First-principles data

| compound | symmetry | case | method | remark | result | measured |
|---|---|---|---|---|---|---|
| Ge2TaO6 | P21/c | - | r²SCAN | - | E_form -2.22 eV atom⁻¹ | - |
| RbLuZnWO6 | P21 | - | r2SCANh | - | net magnetic moment μ 0.00 μB/atom | - |
| tetragonal aluminium phosphate | #115 | - | r²SCAN | - | mean atomic volume 10.4 A^3/atom | AlPO4 (P3121): volume 12.89 Å³/atom (diffraction) |
| monoclinic Cu2OF2 | #15 | - | r2SCAN+U+rVV10 | not an altermagnet | transport spin polarization for the optimal current direction 0.00 %; maximum altermagnetic splitting ΔE_max 0.00 eV; mean altermagnetic spin-splitting energy ⟨ΔE⟩ 0.000 eV | - |
| trigonal RhGe4 | #152 | - | r²SCAN | - | net magnetic moment μ 0.00 μB/atom | - |
| monoclinic Ti3Zn2O8 | #14 | - | r²SCAN | - | calculated minimum direct band gap 3.25 eV | - |
| BaCr5Fe3 | P-3m1 | - | r²SCAN | - | density 5.86 g/cm^3; energy above the convex hull of competing phases 207 meV per atom; cohesive energy per atom 3.51 eV atom⁻¹; total DOS at the Fermi energy 0.65 per eV per atom | - |
| orthorhombic Nb11B2N5 | #31 | (120) surface plane | GGA-PBEsol | - | electron work function 3.76 eV | - |
| orthorhombic SnAl2As2 | #31 | - | r2SCAN+rVV10 | - | mean atomic volume 24.8 A^3/atom | - |
| monoclinic antimony sulfide | #11 | treated as non-magnetic | r2SCAN+rVV10 | - | E_form -0.30 eV atom⁻¹ | Sb2S3 (amorphous, orange): formation enthalpy -36 kcal/mol (298 K) |
| trigonal WScP2 | #143 | - | r2SCAN+rVV10 | - | density 7.09 g/cm^3; energy above the convex hull of competing phases 177 meV per atom; cohesive energy per atom 5.82 eV atom⁻¹; total DOS at the Fermi energy 0.26 per eV per atom | - |
| cubic TlLu3C | #221 | - | r²SCAN | - | mean atomic volume 21.4 A^3/atom | - |
| tetragonal Pt2Cr | #139 | - | r²SCAN | - | E_form -0.41 eV atom⁻¹ | - |
| monoclinic InGeO | #12 | - | r²SCAN | - | density 5.66 g/cm^3; cohesive energy per atom 4.06 eV atom⁻¹ | - |
| SbB3O6 | C2 | no spin | r2SCAN+rVV10 | - | mean atomic volume 10.7 A^3/atom | - |
| orthorhombic Ta2TlNaO6 | #62 | - | r2SCANh | - | net magnetic moment μ 0.00 μB/atom | - |
| monoclinic Co2CuSe3 | #11 | - | r2SCAN+rVV10 | - | density 5.82 g/cm^3; energy above the convex hull of competing phases 138 meV per atom; cohesive energy per atom 3.89 eV atom⁻¹ | - |
| BaC2 | Cmmm | - | r²SCAN | - | net magnetic moment μ 0.00 μB/atom | - |
| orthorhombic MoCoSrN3 | #33 | - | r²SCAN | - | mean atomic volume 13.9 A^3/atom | - |
| NbV2C2Se2 | P-3m1 | - | r²SCAN | the magnetic order is undecided | net magnetic moment μ 0.11 μB/atom | - |
| hexagonal Co7TiSc11B16 | #191 | - | r²SCAN | - | E_form -0.64 eV atom⁻¹ | - |
| tetragonal Rh5NiLi2B2 | #127 | - | r²SCAN | the magnetic order is undecided | net magnetic moment μ 0.00 μB/atom | - |
| monoclinic RhBa3Se5 | #11 | treated as non-magnetic | r²SCAN | - | mean atomic volume 31.4 A^3/atom | - |
| hexagonal Mn3VHf2 | #194 | - | r2SCAN with spin-orbit coupling, self-consistent | - | self-consistent r2SCAN magnetocrystalline anisotropy constant K 6.89 MJ/m³; self-consistent r2SCAN magnetic anisotropy energy per magnetic atom 0.989 meV | - |
| Pt2IrO6 | P-31m | - | HSE | - | calculated band gap 1.62 eV | - |
| rhombohedral Ni2CuBiO6 | #146 | - | r2SCAN+U+rVV10 | - | mean atomic volume 10.6 A^3/atom | - |
| orthorhombic NiNbAs2 | #62 | treated as non-magnetic | r2SCAN+rVV10 | - | mean atomic volume 16.1 A^3/atom | NiNbAs2 (Pnma): volume 15.42 Å³/atom (diffraction) |
| PtSe | R-3m | - | r²SCAN | - | mean atomic volume 20.3 A^3/atom | - |
| ilmenite NaSbO3 | R-3 | - | AFQMC on cohesion (with the RPA's size correction) | - | cohesive energy from auxiliary-field quantum Monte Carlo 4.19 eV atom⁻¹; proportion of the cohesion energy arising from correlation effects 49 % | - |
| TiNb2Fe4Al | P4/mmm | - | GGA-PBEsol | the magnetic order is undecided | net magnetic moment μ 0.00 μB/atom | - |
| orthorhombic CuBa5C2O2 | #63 | - | r²SCAN | - | density 4.38 g/cm^3; energy above the convex hull of competing phases 131 meV per atom; cohesive energy per atom 4.53 eV atom⁻¹; total DOS at the Fermi energy 0.09 per eV per atom | - |
| TaFe2As3 | Pmn21 | - | r2SCAN+rVV10 | - | density 9.48 g/cm^3; energy above the convex hull of competing phases 50 meV per atom; cohesive energy per atom 4.84 eV atom⁻¹; total DOS at the Fermi energy 0.25 per eV per atom | - |